Simulation summary

1. α-GeTe (space group R3m, rhombohedral), biaxial ε_∥ = -0.8%, (11-20) plane: PBE+SOC theoretical E_g^dir 0.423 eV
2. AsSbSTe2 (space group R3m, rhombohedral): r2SCAN+rVV10 theoretical E_g^dir 0.501 eV
3. ordered Hf0.25Ti0.75O2 (space group Cm, monoclinic), biaxial ε_∥ = -2.4%, (001) plane: GFN1-xTB (tight binding) theoretical E_g^dir 2.071 eV
4. SrPb2Zr3O9 (space group Amm2, orthorhombic): GGA-PBE theoretical E_g^dir 3.338 eV
5. ordered Si0.5Ge0.375Sn0.125 (space group Pm, monoclinic), biaxial ε_∥ = +2%, (001) plane: LAK theoretical E_g^dir 0.642 eV
6. clinopyroxene MgGeO3 (space group C2/c, monoclinic), +3% uniaxial deformation along [001]: GGA-PBE theoretical E_g^dir 2.539 eV [experiment: unstrained MgGeO3 (Pbca): optical gap 5.68 eV (polycrystal, 295 K, diffuse reflectance)]
7. In2GaAlAs4 (space group Pm, monoclinic), biaxial ε_∥ = +1.5%, (100) plane: HSE theoretical E_g^dir 0.579 eV
8. Mg4SSe2Te (space group P3m1): HSE03 theoretical E_g^dir 2.327 eV
9. YAlO3 (space group R-3c, rhombohedral): r²SCAN theoretical E_g^dir 5.707 eV
10. GaN, +2.4% uniaxial deformation along [1-100]: r²SCAN theoretical E_g^dir 2.156 eV [experiment: unstrained GaN (2H, P63mc): band gap 3.39 eV (direct)]
11. TiSiO4 (space group Pmma, orthorhombic), keeping the SnSiO4 lattice: r²SCAN theoretical E_g^dir 3.414 eV
12. NaCu3O2 (space group R-3m): PBE0 theoretical E_g^dir 3.356 eV
13. GeSi5 (space group Imm2, orthorhombic), shear strain of +1.2% between the [100] and [001] directions: HSE06@PBE theoretical E_g^dir 1.649 eV
14. cubic ZnS, (001) in-plane biaxial strain of +2.4%, no out-of-plane cell relaxation: PBEsol0 theoretical E_g^dir 3.476 eV [experiment: unstrained ZnS (cubic, F-43m): band gap 3.68 eV (298 K)]
15. InB7N8 (space group Amm2, orthorhombic), at a pressure of 1 GPa: PBE0@PBE theoretical E_g^dir 3.129 eV
16. InGaAl2N4 (space group I-4), at 10 GPa: HSE06@PBE theoretical E_g^dir 3.653 eV
17. LuAlO3 (space group P63/mmc, hexagonal), biaxial ε_∥ = -0.5%, (10-10) plane: HSE06@PBE theoretical E_g^dir 5.865 eV
18. KBr (space group Fm-3m), on the lattice of RbBr: r²SCAN theoretical E_g^dir 4.704 eV [experiment: unstrained KBr (Fm-3m): band gap 7.4 eV]
19. ordered Mg0.25Zn0.75O (space group P-43m, cubic): HSE06@PBE theoretical E_g^dir 2.981 eV [experiment: Mg0.25Zn0.75O (alloy, P63mc): band gap 3.83 eV (film, optical absorption)]
20. Y2InGaO6 (space group R3), +1.5% shear strain between [1-100] and [0001]: GGA-PBEsol theoretical E_g^dir 2.972 eV
21. InAl2GaPAs3 (space group Pm, monoclinic), biaxial ε_∥ = +1.5%, (001) plane: GGA-PBE theoretical E_g^dir 0.708 eV
22. KYHf2O6 (space group Amm2, orthorhombic): HSE theoretical E_g^dir 6.163 eV
23. ordered Hg0.5Zn0.5Se (space group R3m, rhombohedral), biaxial ε_∥ = +2%, (0001) plane: r2SCANh theoretical E_g^dir 0.793 eV
24. TiSi3O8 (space group P3), at 1.5 GPa: GGA-PBE theoretical E_g^dir 4.446 eV
25. K4Li2AsP (space group Amm2, orthorhombic), biaxial ε_∥ = +1.5%, (001) plane: GGA-PBE theoretical E_g^dir 0.931 eV
26. CdZnSSe (space group P3m1, trigonal), biaxial ε_∥ = +1.5%, (0001) plane: PBEsol+D3 theoretical E_g^dir 0.704 eV [experiment: Cd0.5Zn0.5S0.5Se0.5 (wurtzite, P63mc): band gap 2.43 eV (film, 300 K, optical transmission)]
27. MgBrI (space group P3m1, trigonal), under uniaxial strain of +1.6% in the [11-20] direction, other dimensions fixed: LDA theoretical E_g^dir 3.020 eV
28. AlB2N3 (space group C2/m, monoclinic), at a pressure of 0.5 GPa: HSE06@PBE theoretical E_g^dir 4.484 eV
29. WMoS2Se2 (space group P-6m2, hexagonal), +0.75% uniaxial deformation along [1-100]: r2SCAN+D3(BJ)-ATM theoretical E_g^dir 1.110 eV [experiment: WMoS2Se2 (alloy, P63/mmc): optical gap 1.74 eV (nanostructure, UV-Vis absorbance)]
30. wurtzite MgO (space group P63mc), +1% biaxial strain in the (11-20) plane: PBE0@PBE theoretical E_g^dir 5.777 eV [experiment: unstrained MgO (rock-salt, Fm-3m): band gap 7.8 eV (approximate)]
31. 6H-SiC (space group P63mc, hexagonal), biaxial ε_∥ = +0.8%, (0001) plane: HSE theoretical E_g^dir 4.166 eV [experiment: unstrained SiC (cubic, F-43m): smallest direct gap 6.0 eV (300 K)]
32. InGa3Se3S (space group P3m1), +2.25% biaxial strain in the (0001) plane, other dimensions held: PBE0@PBE theoretical E_g^dir 1.567 eV